* fluorite-type PtSn2 (Fm-3m), Ru substituting for Sn, 1 in 16: optB88-vdW density of electronic states g(E) within roughly 0.4 eV on either side of the Fermi level 0.497 states/eV per atom
* Ga2Se2SrTe2 (Cccm), Sb substitutional on Se, 1 in 8: MACE-MPA-0 (machine-learned potential) energy of substitution 1.89 eV
* intermetallic Hf4PtPd (P4/mmm), Zn substitutional on Pt, 1 in 4: optB88-vdW density of electronic states g(E) within roughly 0.4 eV on either side of the Fermi level 0.646 states/eV per atom
* NiPtSi2 (Pmn21): DFT (PBEsol) bulk modulus B 188 GPa
* intermetallic EuCa6 (R-3): DFT (PBEsol) atomic volume 39.9 Å³/atom
* CaPd2GeSi (P4/nmm), neutral Pd vacancy (5-fold site), 30-atom cell: optB88-vdW density of electronic states g(E) within roughly 0.4 eV on either side of the Fermi level 0.480 states/eV per atom
* yttrium bismuth sulfide (Y5Bi4S) (I4/m): MVS density of electronic states g(E) within roughly 0.2 eV on either side of the Fermi level 0.226 states/eV per atom
* AsBa2PRu2 (Imma): DFT (PBEsol) formation energy -0.79 eV per atom
* Ta4Co7IrAl4 (Fd-3m), far pair: hybrid DFT (HSE06) (remark: doubtful: it includes the strain energy of another functional's geometry) binding energy Eb of the defect pair (negative for attraction) -0.050 eV
* GeNaP (11-20) surface (P6_3mc), 3.6 Å film: hybrid DFT (HSE06) computed energy gap 1.53 eV
* vanadium sulfide (V5S8) (C2/m): DFT (r2SCAN) (remark: doubtful) lattice parameter b 6.691 Å [experimental value: b = 6.65 Å (powder X-ray diffraction, on the paper's own axes)]
* intermetallic Fe2Ni5 (C2/m): EAM (force field) G_Hill 124.9 GPa, aggregate Young's modulus Y (VRH) 321.1 GPa, νH 0.286, polycrystalline longitudinal sound velocity 6.755 km s⁻¹, vt (polycrystal) 3.700 km s⁻¹, Debye temperature ΘD from the average sound velocity 560.2 K
* intermetallic Co3Al (110) surface (Fm-3m), 7.9 Å film: DFT (PBEsol) magnetic moment 1.00 μB/atom
* intermetallic V3Fe (Pm-3n), Co substitutional on Fe, 1 in 8: hybrid DFT (HSE06) energy of substitution -0.97 eV
* SeTeV6 (Pm-3): r2SCAN-L density of electronic states g(E) within roughly 0.4 eV on either side of the Fermi level 0.659 states/eV per atom
* SrPb3Ti4O12 (Amm2): hybrid DFT (HSE06) (remark: doubtful: it relaxed to a cell whose proportions differ from the given one's by over 8%) computed widest band gap in the vicinity of the Fermi level 3.506 eV, computed HOMO-LUMO gap 3.506 eV
* BaIrGe (P213), Ca substituting for Ba, 1 in 8: DFT (r2SCAN) energy of substitution 0.20 eV
* CoGe2LaSi (Fmm2): DFT (r2SCAN) Debye temperature ΘD from the average sound velocity 389.6 K
* CuInSTe (010) surface (Cc), 8.2 Å film: HSE03 computed direct band gap 1.620 eV
* Hf2Se4TaTe2 (C2/m), 2D slab, 1 layer: HSE06+D3(BJ) (remark: doubtful) workfunction 4.79 eV
* intermetallic Mg5Pd (P4/mmm): r2SCAN+SOC density of electronic states g(E) within roughly 0.4 eV on either side of the Fermi level 0.336 states/eV per atom
* strontium silver gallium silicide (SrAg2GaSi) (I4mm), (100) slab, 6.7 Å film: DFT (PBEsol) ⟨dNN⟩ 2.640 Å, film thickness t from the outermost nuclear positions 4.799 Å, shortest nearest-neighbor distance 2.409 Å
* intermetallic NbMo2 (110) surface (I4/mmm), 9.0 Å film: HISS (remark: doubtful) workfunction 4.51 eV
* scandium nickel platinum selenide (Sc4NiPt3Se14) (R-3m): DFT (r2SCAN) formation energy -0.96 eV per atom